Computed values

Formula & Symmetry & Functional & Bulk modulus [GPa] & experimental value \\
\hline
Li2ZnGe & F-43m & r2SCAN & 56 & - \\
BaCuZnAs2 & I-4m2 & r2SCAN & 59 & - \\
GdPd2Hg & Fm-3m & r2SCAN & 110 & - \\
Gd2AsTe & I41/amd & r2SCAN & 69 & - \\
NiBeB & Pnma & r2SCAN & 226 & - \\
β-CrO(OH) & Pmn21 & r2SCAN+U & 182 & bulk modulus 191 GPa (300 K, synchrotron X-ray diffraction to 6.2 GPa) \\
Na2AgBi & Cmcm & r2SCAN+rVV10 & 26 & - \\
Mo4CoB3 & I4/mcm & PBE & 302 & - \\
TlInS2-III & P63/mmc & r2SCAN+rVV10 & 57 & - \\
L21 MgNi2Sb & - & PBE & 109 & - \\
K2Ti6O12S & C2/m & r2SCAN+rVV10 & 50 & - \\
WMo2B3 & Cmcm & PBE & 320 & - \\
CoBe3 & I4/mmm & r2SCAN & 163 & - \\
La4Ni7Sn8 & P-42m & r2SCAN & 91 & - \\
EuIr2GeAs & P4/nmm & r2SCAN & 106 & - \\